Ba₄B₁₁O₂₀F [No. 36] | r2SCAN+D3 | volume per atom 12.0 Å^3/atom; vs observed: volume 12.04 Å³/atom (296 K, diffraction)
NdGaO3 [Pnma] | GGA-PBE | longitudinal sound speed 6.03 km/s | transverse sound speed cT 3.24 km/s | characteristic Debye temperature Θ 468 K; vs observed: Debye temperature 514.2 K (77 K, from elastic constants, ultrasonic elastic constants)
t-ZrO₂ | BLYP | optical permittivity ε_opt 5.35; vs observed: electronic permittivity 4.9 (tetragonal, average over directions)
AlB2-type TbB₂ | revPBE | ΔHf -0.52 eV atom⁻¹
delafossite CuGaO2 [R-3m] | SCAN | volume per atom 10.9 Å^3/atom; vs observed: volume 11.32 Å³/atom (diffraction)
FeGe2 [I4/mcm] | optB86b-vdW (remark: in its own antiferromagnetic order) | magnetization M 0.00 μ_B/atom
DyAs [No. 225], r²SCAN-relaxed geometry | PBEsol-1/2 (remark: 4f levels left out) | theoretical lowest direct bandgap 1.35 eV
orthorhombic LuFeO₃ [No. 62] | r²SCAN | volume per atom 10.9 Å^3/atom; vs observed: volume 10.94 Å³/atom (diffraction)